Simulation summary

Task: estimate the DFT-PBE result for a (010)-oriented ordered Mg₀.₅Cd₀.₂₅Zn₀.₂₅O surface (Amm2, orthorhombic) (16.0 Å slab).
Answer: ionization potential 5.60 eV

Task: estimate the DFT-PBE result for a neutral Hf-on-Cd antisite (Hf_{Cd}) in cadmium hafnate (CdHfO₃) (R32, rhombohedral) (periodic cell with 30 atoms).
Answer: mean outward shift of the defect site's first shell of neighbours -0.380 Å and largest shift of a host atom 0.705 Å

Q: What does DFT-PBEsol give for the (110) face of gallium phosphide (GaP) (9.6 Å slab)?
A: The surface energy is 0.89 J/m².
Experiment gives it a surface energy of 1.9 J/m² (zinc-blende, (110) face).

Q: What does DFT-PBE give for a film, in (0001) orientation, of CrSn₂ (≈7-Å-thick layer)?
A: The density of states within about 0.2 eV of the Fermi level is 0.746 states/eV per atom and the largest spin moment on one atom is 3.501 μB.

Q: What does HSE06@PBE give for a freestanding sheet of yellow thallium iodide (2-layer)?
A: The electron affinity is 2.64 eV.
When TlI (Cmcm) is measured, the electron affinity is 3 eV (p-type).

Q: What does DFT (r2SCAN) give for a film, in (001) orientation, of FeMoSi₂ (roughly 9 angstroms thick, using the ordered phase's crystallographic axes) (remark: doubtful)?
A: The work function is 3.92 eV.

Task: estimate the DFT (LDA) result for a freestanding sheet of beta-magnesium chloride (P3̄m1, trigonal) (4-layer).
Answer: hole mass (harmonic mean over directions) 5.373 m_e

Task: estimate the DFT (LDA) result for a (112̄0)-oriented ZrTi₂ surface (P6̄m2, hexagonal) (11.7 Å slab).
Answer: work function 4.41 eV

Q: What does HSE06@PBE give for a freestanding sheet of magnesium bromide (MgBr₂)?
A: The electron affinity is 2.81 eV.

Q: What does DFT-PBE give for Pb incorporated on the Sc sublattice (Pb_{Sc}) in Sc₂Ti₂O₇ (C2/m, monoclinic) (Pb doping level: 25%) (remark: doubtful: the moment doesn't fit the electron count, so bands are partly filled on this k-mesh)?
A: The net spin moment of the cell is 0.769 μB and the largest spin moment on one atom is 0.194 μB.

Task: estimate the DFT (r2SCAN) result for a neutral Ti-on-Cu antisite (Ti_{Cu}) in δ-TiCu (periodic cell with 32 atoms).
Answer: density of states within about 0.4 eV of the Fermi level 1.168 states/eV per atom

Task: estimate the DFT (r2SCAN) result for MoSiAs (P4/nmm, tetragonal).
Answer: density of states within about 0.4 eV of the Fermi level 0.523 states/eV per atom

Q: What does PET-OMat-S (machine-learned potential) give for a neutral Si-on-Ge antisite (site 2 of 4) in Pt2GeSi (Pm) (32-atom cell, from the pure elements)?
A: The defect formation energy is -0.24 eV.

Task: estimate the DFT-PBE result for Cs4LiAgV2O8 (Cm) (remark: doubtful).
Answer: mean electron mass 3.92 electron masses

Task: estimate the DFT-PBEsol result for Al4Sb3As (P-43m).
Answer: density 4.117 g/cm³, mean distance to the nearest neighbour 2.567 Å, lattice constant a 6.046 Å, mean distance from Sb to its 4 nearest neighbours 2.655 Å and mean distance from As to its 4 nearest neighbours 2.514 Å

Q: What does DFT-PBEsol give for C incorporated on the N sublattice (C_{N}) (next to 1 Si) in zinc silicon nitride (ZnSiN₂) (R3m, rhombohedral) (with 7.14% carbon and -1.2% equibiaxial strain parallel to (0001) in the ordered crystal's frame)?
A: The lattice constant a is 3.022 Å, the lattice constant c is 15.67 Å, the mean distance from the doped site to its nearest neighbour is 1.728 Å and the change in volume per atom is 0.647 %.

Q: What does MACE-MPA-0 (machine-learned potential) give for Zn₄SO₃ (P4̄3m, cubic)?
A: The volume is 14.0 Å³ per atom.

Task: estimate the DFT-PBEsol result for Nb₂WCN₂ (Amm2, orthorhombic).
Answer: density of states within about 0.2 eV of the Fermi level 0.180 states/eV per atom, shear modulus (Hill average) 231.4 GPa and Young's modulus (Hill average) 568.6 GPa

Q: What does PBEsol+D3 give for the (001) surface of AuGa (Pnma) (9.4 Å film)?
A: The work function is 4.29 eV.

Task: estimate the DFT-PBEsol result for a neutral Ti vacancy (V_{Ti}) in titanium nitride (TiN) (I4/mmm, tetragonal) (32-atom simulation cell, -1% equibiaxial strain parallel to (001)).
Answer: density of states within about 0.4 eV of the Fermi level 0.402 states/eV per atom

Q: What does DFT-PBE give for HfZr₂CN₂ (I4mm, tetragonal)?
A: The energy of formation is -1.53 eV per atom.

Task: estimate the MACE-MPA-0 (machine-learned potential) result for As substituting for S in Mg3SSeTe (Imm2) (1 in 5).
Answer: substitution energy 2.09 eV

Task: estimate the HSE06@PBE result for a freestanding sheet of monoclinic indium monoselenide (2-layer).
Answer: theoretical band gap 2.11 eV
In the lab, InSe (layered, R3m) shows an optical gap of 1.73 eV (few layers, 3 layers, 8 K, photoluminescence).

Q: What does DFT-PBEsol give for the (110) surface of TlPbI3 (Cmcm) (17.5 Å film)?
A: The surface energy is 0.18 J/m².